First-principles data

Formula, Space group, experiment, Functional, Result
dolomite CaMgC2O6, R-3, "a = 4.812, c = 16.02 Å (diffraction), density 2860 kg/m³ (dolomite, 300 K)", r2SCAN meta-GGA, lattice constant a 4.810 Å; lattice constant c 15.94 Å; density 2.877 g/cm³; mean distance to the nearest neighbour 1.474 Å
YRh2P2, P4/nmm, -, r2SCAN meta-GGA, lattice constant a 4.100 Å; lattice constant c 9.455 Å; density 7.453 g/cm³; mean distance to the nearest neighbour 2.494 Å; shortest distance from P to its first shell of neighbours 2.315 Å; longest distance from P to its first shell of neighbours 2.438 Å